PBE0@PBE run on Ga2AlN3 (space group P3m1, No. 156), shear strain of +6.75% between the [1-100] and [0001] directions finished: calculated min. direct gap = 3.900 eV; vs measured: Ga2AlN3 (alloy, P63mc): band gap 4.09 eV (film, photoluminescence peak)